DFT-PBE predicts that Hf2GeSiO8 [I-4m2] (+3% shear strain between [110] and [001]) has a computed smallest direct gap of 4.860 eV.

DFT-r2SCAN predicts that BaSrZr2O6 [Cmmm] has a computed smallest direct gap of 3.962 eV.

GLLB-SC gives Cs2TiF6 [P-3m1] a computed smallest direct gap of 8.081 eV.

GW (G₀W₀@LDA) predicts that wurtzite gallium monophosphide has a computed smallest direct gap of 1.962 eV. Experiment gives GaP (P63mc) a band gap of 2.19 eV (nanostructure, film, 10 K, photoluminescence excitation).

PBEsol+D3 predicts that In4P3As [Amm2] (-2% uniaxial strain along [001]) has a computed smallest direct gap of 0.198 eV.

HSE06@PBE predicts that PtH4 [I41md] (+2% biaxial strain in the (001) plane) has a computed smallest direct gap of 3.647 eV.

GW (G₀W₀@PBEsol) gives Ca3CdO4 [Cmmm] a computed smallest direct gap of 4.469 eV.

DFT-HSE06 predicts that Cu3TeS3Cl [R3m] (-1.6% biaxial strain in the (0001) plane) has a computed smallest direct gap of 1.972 eV.